When Ti6TaMoGe4 (C2/m) is calculated with r²SCAN+SOC, the density of states within about 0.4 eV of the Fermi level is 0.694 states/eV per atom.
When ordered Sr2.5Ca0.5Ag2Li (C2/m) is calculated with LDA, the density of states within about 0.4 eV of the Fermi level is 0.745 states/eV per atom.
When PdAu4Sn (P-1) is calculated with HSEsol, the density of states within about 0.4 eV of the Fermi level is 0.271 states/eV per atom.
We ran r²SCAN+SOC on Pd2PtSn4 (C2/m) and found that its density of states within about 0.4 eV of the Fermi level is 0.339 states/eV per atom.
We ran HSE06 on Ca2PtFeN (P4/mmm) and found that its density of states within about 0.4 eV of the Fermi level is 0.165 states/eV per atom, its spin polarisation near the Fermi level is -43.93 % and its largest spin moment on one atom is 2.963 μB.
We ran HSE06 on ordered V4Mo0.5W0.5Al (I4/mmm) and found that its density of states within about 0.4 eV of the Fermi level is 0.613 states/eV per atom, its highest zone-centre vibration of the computed cell is 375.3 cm⁻¹ and its energy of mixing from V4MoAl and V4WAl in the P4/mmm structure is 1.366 meV/atom.
When Ti4Ta3VMn2 (Amm2) is calculated with PBEsol, the density of states within about 0.4 eV of the Fermi level is 1.405 states/eV per atom and the highest zone-centre vibration of the computed cell is 302.9 cm⁻¹.
When Ta2TiRh9 (P-3m1) is calculated with LDA, the density of states within about 0.4 eV of the Fermi level is 0.691 states/eV per atom.
We ran PBEsol on Mg2HgO3 (Cmcm) and found that its density of states within about 0.4 eV of the Fermi level is 0.061 states/eV per atom, its shear modulus (Hill average) is 54.05 GPa, its Young's modulus (Hill average) is 144.0 GPa, its Poisson's ratio (Hill average) is 0.332, its longitudinal speed of sound in a polycrystal is 5.453 km/s and its transverse speed of sound in a polycrystal is 2.735 km/s.
When Pd3Ag (Cmmm) is calculated with r²SCAN+D3(BJ)-ATM, the density of states within about 0.4 eV of the Fermi level is 1.011 states/eV per atom.
When BaZn3Ga (I4mm) is calculated with HSEsol, the density of states within about 0.4 eV of the Fermi level is 0.467 states/eV per atom, the shear modulus (Hill average) is 28.72 GPa, the Young's modulus (Hill average) is 72.58 GPa, the elastic constant C11 is 108.0 GPa, the elastic constant C12 is 10.19 GPa and the elastic constant C13 is 38.83 GPa.
We ran LDA on Sc2Al2AsS3 (Imm2) and found that its density of states within about 0.4 eV of the Fermi level is 0.492 states/eV per atom and its energy of mixing from Sc4AsS3 and Al4AsS3 in the I4/mmm structure is 103.6 meV/atom.
When SrLi (P4/mmm) is calculated with LDA, the density of states within about 0.4 eV of the Fermi level is 0.946 states/eV per atom.
When ordered Zr0.75Ti0.25VGe (I4mm) is calculated with r²SCAN+D3(BJ)-ATM, the density of states within about 0.4 eV of the Fermi level is 0.483 states/eV per atom.
Experiment gives unstrained MnN (theta-MnN, tetragonally distorted NaCl type, I4/mmm) an ordered moment of 3.3 μB (for Mn, 300 K, neutron powder diffraction). We ran r2SCAN on θ-manganese mononitride (I4/mmm) (-3% strain applied along the [110] axis) and found that its density of states within about 0.4 eV of the Fermi level is 0.301 states/eV per atom, its highest zone-centre vibration of the computed cell is 555.2 cm⁻¹, its largest spin moment on one atom is 3.403 μB, its energy relative to the unstrained cell is 7.802 meV/atom and its uniaxial stress, positive in tension is -10.38 GPa.
When AlGa3P2N2 (I4/mmm) is calculated with GAM, the density of states within about 0.4 eV of the Fermi level is 0.357 states/eV per atom.
When Ta8SiC3 (P-3m1) is calculated with r2SCAN, the density of states within about 0.4 eV of the Fermi level is 0.342 states/eV per atom, the highest zone-centre vibration of the computed cell is 619.9 cm⁻¹ and the energy of mixing from Ta2C and Ta2Si in the P-3m1 structure is 156.6 meV/atom.
We ran r²SCAN+D3(BJ)-ATM on MgY3Ga2 (P4/mmm) and found that its density of states within about 0.4 eV of the Fermi level is 0.587 states/eV per atom.
When HfMoSn2S8 (C2/m) ((010) plane strained biaxially by +1.5%) is calculated with HSE06, the density of states within about 0.4 eV of the Fermi level is 0.204 states/eV per atom, the energy relative to the unstrained cell is 2.961 meV/atom and the mean in-plane stress, positive in tension is 1.409 GPa.
When Ca2Y4PtAu5 (I4/mmm) is calculated with optB88-vdW, the density of states within about 0.4 eV of the Fermi level is 0.600 states/eV per atom.
We ran r²SCAN+SOC on RbAgSeTe2 (C2/c) and found that its density of states within about 0.4 eV of the Fermi level is 0.225 states/eV per atom.
We ran r2SCAN on In3SnPb2Sb3 (R3) and found that its density of states within about 0.4 eV of the Fermi level is 0.376 states/eV per atom, its highest zone-centre vibration of the computed cell is 127.7 cm⁻¹ and its energy of mixing from InSnSb and InPbSb in the P3m1 structure is 3.764 meV/atom.
When HfTa2Nb2 (P-1) is calculated with HSE06, the density of states within about 0.4 eV of the Fermi level is 1.028 states/eV per atom.
We ran HSE06 on Sc2Co (I4/mcm) and found that its density of states within about 0.4 eV of the Fermi level is 0.813 states/eV per atom.